DFT results

Within MACE-MPA-0+D3(BJ) (machine-learned potential), CaAl2ZrO6 (space group R3) is found to have an atomic volume of 10.2 A^3/atom. Within PET-OMat-S (machine-learned potential), Ti5Co2 (space group C2/c) (+1% uniaxial strain along [010]) is found to have an atomic volume of 15.3 A^3/atom. NaSbO3 (space group Cmcm, orthorhombic) (-1% uniaxial strain along [010]) was studied in SevenNet-l3i5 (machine-learned potential), where its atomic volume equals 11.8 A^3/atom. Experimentally, unstrained NaSbO3 (R-3) has a volume of 12.92 Å³/atom (diffraction). Within N12, LaGe4C4 (space group P-6m2, hexagonal) is found to have an atomic volume of 19.4 A^3/atom.